Simulation summary

At the DFT (r2SCAN) level, In4AlGa5As8Bi2 (#5) shows a mean Al–neighbor distance (4 nearest neighbors) of 2.595 Å and a mean Ga–neighbor distance (4 nearest neighbors) of 2.560 Å.
At the hybrid DFT (HSE06) level, FrAt (Pm-3m) shows a volume per atom of 55 Å3/atom.
At the hybrid DFT (HSE06) level, CsRb2Au3SbAs (#160) shows a θD from elastic constants of 108.8 K.
At the hybrid DFT (HSE06) level, Au_Mg in SrMg2In9 (#123) (1 in 8) shows a substitutional energy of 0.1 eV.
According to DFT (r2SCAN), CuZn2P2O8(001) (#2) (12.3 Å film) has a net magnetization of 0.1 μB/atom.
According to hybrid DFT (HSE06), V_As^{0} in BaCa2As2O8 (#148) (26-atom cell, from the pure elements) (remark: doubtful: it includes the strain energy of another functional's geometry) has a ΔEf of 9.1 eV.
According to AM05, V_Zr^{0} in Zr4AlAs (#124) (24-atom cell, from the pure elements) (remark: doubtful: it includes the strain energy of another functional's geometry) has a ΔEf of 3.8 eV.
At the mBEEF level, v_N^{0} (next to 3 Nb and 3 V) in Nb3V2N5 (#187) (40-atom cell) shows a density of states N(E) averaged over approximately EF ± 0.4 eV of 0.279 states/eV per atom.
According to hybrid DFT (HSE06), Br_i^{0} in LiBrF4 (#82) (48-atom cell, from the pure elements) (remark: doubtful: it includes the strain energy of another functional's geometry) has a ΔEf of 2.7 eV.
At the DFT (r2SCAN) level, MgCd3Se2Te2 (#8) shows a volume per atom of 31 Å3/atom.
According to DFT (PBEsol), Ti2Ni2Al (#127) has a min. optical phonon freq. at Γ (imag. as negative) of 131.8 cm⁻¹.
According to SevenNet-l3i5 (machine-learned potential), Zr_Co^{0} in Zr4CoCu3 (#25) (32-atom cell, from the pure elements) has a ΔEf of 1.5 eV.
According to DFT (r2SCAN), TiNb3Co4Si4 (Pm) has a density of states N(E) averaged over approximately EF ± 0.4 eV of 0.516 states/eV per atom and an excess enthalpy over a mechanical mixture of R-3m NbCoSi and R-3m TiCoSi of -2.668 meV atom⁻¹.
At the DFT (r2SCAN) level, TiAl3Ir4Co16 (#215) (remark: doubtful) shows a density of 10.58 g/cm^3, an average nearest-neighbor distance of 2.451 Å, a lattice parameter along the a axis of 6.610 Å, a mean Ti–neighbor distance (16 nearest neighbors) of 2.772 Å and a mean Al–neighbor distance (16 nearest neighbors) of 2.768 Å.
At the GAM level, In3Ga2As2PSb2 (#5) shows a volume per atom of 30 Å3/atom.
At the TASK level, Bi_Ti in ilmenite-type MgTiO3 (1 in 8) shows a net magnetic moment of the simulation cell (spin only) of 1 Bohr magnetons and a maximum site-projected spin moment of 0.171 Bohr magnetons.
According to DFT (r2SCAN), a neutral Se vacancy (site 5 of 5) in Cd8S2Se5Te (Cm) (32-atom cell, from the pure elements) has a ΔEf of 2.9 eV.
According to DFT-LDA, Ge5Te6(110) (#12) (11.6 Å film) (remark: doubtful: the cells may differ in a second way, such as a distortion that only some of them made, so their differences needn't come from the stated change) has a theoretical electronic band gap of 0.2 eV.
At the HISS+SOC level, OI-HfO2(010) (5.0 Å film) shows a theoretical direct band gap of 6.143 eV. In the lab, bulk HfO2 (phase not stated) shows a smallest direct gap of 5.9 eV.
At the DFT (r2SCAN) level, V_Ge^{0} (site 2 of 4) in SnGe4S2Se3 (#160) (40-atom cell, from the pure elements) (remark: doubtful: it relaxed to a cell whose proportions differ from the given one's by over 8%) shows a ΔEf of 0.3 eV.
According to HISS, GaAl4AsSb4(11-20) (#160) (4.3 Å film) has an ionization potential (IP) of 5.9 eV.
At the hybrid DFT (HSE06) level, the (001) face of alpha-spodumene (LiAlSi2O6) (4.9 Å film) shows a theoretical direct band gap of 4.508 eV.
According to SevenNet-l3i5 (machine-learned potential), MgAg2SnTe3Se (#8) has a Hill shear modulus of 11.06 GPa, an E_VRH of 30.20 GPa, a Γ-point frequency of the computational cell's topmost phonon branch of 237.0 cm⁻¹, an excess enthalpy over a mechanical mixture of I-42m MgAg2SnTe4 and I-42m MgAg2SnSe4 of 8.560 meV atom⁻¹, a Poisson's ratio from the Hill-averaged bulk and shear moduli of 0.366 and a longitudinal wave velocity of the polycrystalline aggregate of 3.176 km/s.
According to HSEsol, ZnCN2 (#166) has a theoretical electronic band gap of 3.4 eV. When ZnCN2 (I-42d) is measured, the band gap is 4.32 eV (indirect gap).
According to DFT (PBEsol), Ba4SbBr5(110) (#12) (14.2 Å film) has a surface formation energy of 0.3 J m⁻².
According to DFT (r2SCAN), Sc3Ir2Ni(101) (#123) (12.0 Å film) has an average nearest-neighbor distance of 2.654 Å, a film thickness measured between the outermost atomic centers of 10.74 Å and a minimum interatomic distance of 2.538 Å.
According to DFT (r2SCAN), Zr3Ir2NiZnAl2(010) (#38) (12.2 Å film) has an average nearest-neighbor distance of 2.596 Å, a film thickness measured between the outermost atomic centers of 10.62 Å and a minimum interatomic distance of 2.450 Å.
At the DFT (r2SCAN) level, NbRuRhAl(110) (#99) (4.2 Å film) shows a density of states N(E) averaged over approximately EF ± 0.2 eV of 0.664 states/eV per atom.
At the r²SCAN+rVV10 level, V2CrCo (#123) (remark: doubtful) shows a density of states N(E) averaged over approximately EF ± 0.4 eV of 0.762 states/eV per atom, a spin polarization P close to the Fermi level of 60.82 % and a maximum site-projected spin moment of 1.259 Bohr magnetons.
According to optB88-vdW, GaSn2Sb(110) (#122) (11.2 Å film) (remark: doubtful: it includes the strain energy of another functional's geometry) has a surface formation energy of 0.6 J m⁻².
According to B3PW91, P_O (site 3 of 4) in Ba2VO4 (#14) (1 in 16) has a theoretical HOMO-LUMO gap of 2.248 eV, a net magnetic moment of the simulation cell (spin only) of 3 Bohr magnetons and a maximum site-projected spin moment of 0.902 Bohr magnetons.
At the hybrid DFT (HSE06) level, TiP4 (#15) shows a density of states N(E) averaged over approximately EF ± 0.4 eV of 0.408 states/eV per atom.